DFT results

At the r2SCAN meta-GGA level, Zr₂IrCu (Pmc2₁) shows a bulk modulus of 154 GPa.

At the r2SCAN meta-GGA level, AuGa2 (Fm-3m) shows a bulk modulus of 87 GPa.

According to r2SCAN meta-GGA, Tl₃NbSe₄ (I4̄3m) has a bulk modulus of 23 GPa.

According to r2SCAN meta-GGA, Li2MgGeO4 (Pc) has a bulk modulus of 86 GPa.

At the GGA-PBEsol level, Y6GaS4 (Cmcm) shows a bulk modulus of 87 GPa.

At the r²SCAN+rVV10 level, CaBi2O4 (C2/m) shows a bulk modulus of 56 GPa.

At the r2SCAN meta-GGA level, garnet Li₃Nd₃W₂O₁₂ shows a bulk modulus of 135 GPa.

At the r²SCAN+rVV10 level, scrutinyite-type stannic oxide shows a bulk modulus of 204 GPa. In experiments on it, the bulk modulus is 208 GPa (powder, X-ray diffraction in a diamond anvil cell).

According to r2SCAN meta-GGA, Nb₃GaSi (Cmmm) has a bulk modulus of 191 GPa.

According to r2SCAN meta-GGA, La₄SbTe₇ (P4̄m2) has a bulk modulus of 57 GPa.

According to r2SCAN meta-GGA, KScSe₂ (R3̄m) has a bulk modulus of 45 GPa.

At the r2SCAN meta-GGA level, Mg₂GaPN₄ (Pmn2₁) shows a bulk modulus of 171 GPa.

According to r2SCAN meta-GGA, Hf2GeSi3 (C2221) has a bulk modulus of 137 GPa.

At the r2SCAN meta-GGA level, RuMo₁₇N₃₆ (Cm) shows a bulk modulus of 344 GPa.

According to r2SCAN meta-GGA, Li₃CoFe₂O₆ (C2/m) has a bulk modulus of 138 GPa.

According to r²SCAN+rVV10, WB₄ (tungsten tetraboride) (P6₃/mmc) has a bulk modulus of 308 GPa. In experiments on WB4 (hexagonal hP10, P63/mmc), the bulk modulus is 262.5 GPa (single crystal, 295 K, single-crystal X-ray diffraction under pressure to 54 GPa).

According to r2SCAN meta-GGA, PbCu₂O₂ (C2/c) has a bulk modulus of 59 GPa.

At the r²SCAN+rVV10 level, Ba₂Cu₂HfSe₅ (C2/m) shows a bulk modulus of 53 GPa.

According to r²SCAN+rVV10, Na₃Sr₃GaAs₄ (P6₃mc) has a bulk modulus of 38 GPa.

At the r2SCAN meta-GGA level, TiGeSi (C2/c) shows a bulk modulus of 135 GPa.

According to r2SCAN meta-GGA, Zr₄BN₂ (C2/m) has a bulk modulus of 171 GPa.

According to r2SCAN meta-GGA, RbFe₂As₂ (I4/mmm) has a bulk modulus of 36 GPa.

According to r²SCAN+rVV10, BaSn₂S₃ (P2₁/m) has a bulk modulus of 35 GPa.

At the r2SCAN meta-GGA level, SrAg₃As₂ (R3̄m) shows a bulk modulus of 45 GPa.

According to r2SCAN meta-GGA, TaCo2B3 (Pnma) has a bulk modulus of 291 GPa.

According to r²SCAN+rVV10, GaSn₂Sb (I4̄2d) has a bulk modulus of 47 GPa.

According to r2SCAN meta-GGA, CaHf₂P₃ (P6₃/mmc) has a bulk modulus of 103 GPa.

According to r²SCAN+rVV10, Cu2MgSiSeS3 (Cm) has a bulk modulus of 80 GPa.

According to r2SCAN meta-GGA, CsBe₄(BO₃)₃ (Pnma) has a bulk modulus of 83 GPa.

According to r2SCAN meta-GGA, Ti8C3N4 (C2/m) has a bulk modulus of 256 GPa.

According to r2SCAN meta-GGA, Ti₃CO₃ (P2₁/m) has a bulk modulus of 167 GPa.

According to r2SCAN meta-GGA, Ni₇Ge (Fm3̄m) has a bulk modulus of 208 GPa.